Calculations on the (011) surface of CaGeSiO5 [C2/c] (ending in O over 2 O and CaO, from the bulk band edges) with HSE yield an electron affinity of 2.4 eV.
With r²SCAN, we obtain for a (0 0 1)-oriented Ba₅Mo₂N₇ surface [P1̄] (outermost layer MoN, subsurface BaN, from the bulk band edges) an electron affinity of 2.2 eV.
With HSE, we obtain for a (1 1 1̄)-oriented Sr₅Ge₂N₆ surface [C2/c] (outermost layer Sr, subsurface N, from the bulk band edges) an electron affinity of 0.3 eV.
Calculations on a (0 0 1)-oriented surface of CaAl₂O₄ (calcium monoaluminate) [P2₁/c] (outermost layer 2 O, subsurface O, from the bulk band edges) with r²SCAN yield an electron affinity of 2.4 eV.
With HSE, we obtain for a (1 1 0)-oriented double perovskite Ba₂MgUO₆ surface (outermost layer half a layer of O, subsurface Ba₂MgUO₂, from the bulk band edges) an electron affinity of 3.1 eV.
With HSE, we obtain for the (310) surface of K2AuSb [Cmcm] (ending in half a plane of K over Sb, half a plane of K and 2 Au, from the bulk band edges) an electron affinity of 0.9 eV.
With r²SCAN, we obtain for the (111) surface of bixbyite In2O3 [Ia-3] (ending in 3 O over 3 O and 3 O, from the bulk band edges) an electron affinity of 5.2 eV. Measurements on it find an electron affinity of 4.18 eV ((111) face, 300 K, photoemission).
With r2SCAN+U, we obtain for the (010) surface of Fe7(PO4)6 [P-1] (ending in O (out of FeO3) over FeO2 (out of FeO3) and P, from the bulk band edges) an electron affinity of 5.1 eV.
Calculations on a (1 1 1̄)-oriented YWN₃ surface [C2/c] (outermost layer W, subsurface YN, from the bulk band edges) with r²SCAN yield an electron affinity of 0.9 eV.
Calculations on a (1 0 1)-oriented Pr₃NS₃ surface [Pnma] (outermost layer half a layer of S, subsurface half a layer of S and Pr, from the bulk band edges) with HSE (remark: 4f levels left out) yield an electron affinity of 3.6 eV.
With r²SCAN, we obtain for a (112̄0)-oriented Gd₃ScO₆ surface [R3̄] (outermost layer half a layer of Gd, subsurface O, from the bulk band edges) an electron affinity of -1.0 eV.
Calculations on a (2 1̄ 0)-oriented ZnIn₃AsTe₄ surface [P1] (outermost layer Te, subsurface ZnIn₃AsTe₃, from the bulk band edges) with HSE yield an electron affinity of 4.2 eV.
Calculations on the (11-1) surface of Y2O2(O2) [C2/m] (ending in O over O and Y, from the bulk band edges) with r²SCAN yield an electron affinity of 1.5 eV.
With r2SCAN+rVV10, we obtain for a (1 1 0)-oriented SnGe₃Te₄ surface [Pmn2₁] (outermost layer Te, subsurface Ge, from the bulk band edges) an electron affinity of 3.9 eV.
With HSE, we obtain for a (0 1 1̄)-oriented As₂Te₃O₁₁ surface [P1̄] (outermost layer Te₃O₈, subsurface 3 O, from the bulk band edges) an electron affinity of 2.7 eV.
With HSE, we obtain for the (001) surface of AsSe2 [C2/m] (ending in Se over AsSe, from the bulk band edges) an electron affinity of 4.0 eV.
With HSE, we obtain for the (10-11) surface of Na2Sn(OH)6 [R-3] (ending in OH over Na, from the bulk band edges) an electron affinity of 1.0 eV.
With r²SCAN, we obtain for a (1 0 0)-oriented BaSi(PO₄)₂ surface [C2/m] (outermost layer O, subsurface O, from the bulk band edges) an electron affinity of 3.0 eV.
With r2SCAN+rVV10, we obtain for a (1 0 0)-oriented C₄H₁₆I₄N₂O₂Pb surface [P2₁/c] (outermost layer OH, subsurface H, H and H, from the bulk band edges) an electron affinity of 3.4 eV.
With HSE, we obtain for a (0001)-oriented CoGeTe₃ surface [R3̄] (outermost layer 3 Te, subsurface Ge, from the bulk band edges) an electron affinity of 4.3 eV.
Calculations on a (112̄0)-oriented 2H-barium manganese trioxide surface [P6₃/mmc] (outermost layer O, subsurface BaMnO, from the bulk band edges) with r2SCAN+U yield an electron affinity of 3.5 eV.
With HSE, we obtain for a (1 0 0)-oriented Er(OH)₂Cl surface [P2₁/m] (outermost layer O, subsurface H, from the bulk band edges) (remark: 4f levels left out) an electron affinity of 1.8 eV.
Calculations on the (112) surface of KPdPS4 [P42/mnm] (ending in S over half a plane of P and 2 S, from the bulk band edges) with r2SCAN+rVV10 yield an electron affinity of 4.1 eV.
Calculations on the (001) surface of LaY3Se6 [P21/m] (ending in half a plane of Y over Se, from the bulk band edges) with HSE yield an electron affinity of 3.6 eV.
Calculations on a (1 1 0)-oriented Ca₂CuF₈ surface [C2/m] (outermost layer F, subsurface Ca, from the bulk band edges) with HSE (remark: The electron affinity lies outside the usual range, so it may be wrong) yield an electron affinity of 7.3 eV.
With HSE, we obtain for a (101̄1)-oriented Bi₆SeO₁₂ surface [R3̄] (outermost layer O, subsurface Bi, from the bulk band edges) an electron affinity of 3.4 eV.
With HSE, we obtain for the (100) surface of FeSO4 [Pnma] (ending in O over S and 3 O, from the bulk band edges) an electron affinity of 4.5 eV.
Calculations on a (0 0 1)-oriented Ba₄Mn₃O₁₀ surface [Cmce] (outermost layer half a layer of O, subsurface BaMnO₂, Ba, 2 O, Mn, 2 O, Ba, BaMnO₂, 2 O and Mn, from the bulk band edges) with HSE yield an electron affinity of 2.9 eV.
With r²SCAN, we obtain for the (100) surface of In3GaP4 [P-43m] (ending in half a plane of In over 2 P, from the bulk band edges) an electron affinity of 3.6 eV.
With HSE, we obtain for a (1 0 0)-oriented zinc blende ZnSe surface (outermost layer half a layer of Zn, subsurface Se, from the bulk band edges) an electron affinity of 3.5 eV. In the lab, ZnSe (F-43m) shows an electron affinity of 4.09 eV (300 K).
Calculations on the (110) surface of HfSnO4 [Cmmm] (ending in O over Sn, from the bulk band edges) with r²SCAN yield an electron affinity of 5.4 eV.
With r2SCAN+U, we obtain for a (1 0 0)-oriented β-Sr₂CrO₄ surface (outermost layer O (out of SrO), subsurface Sr, SrO₂, Cr, O, O, Cr, SrO₂, O, Sr, SrO, SrO, O, Cr, O, O and CrO, from the bulk band edges) an electron affinity of 1.0 eV.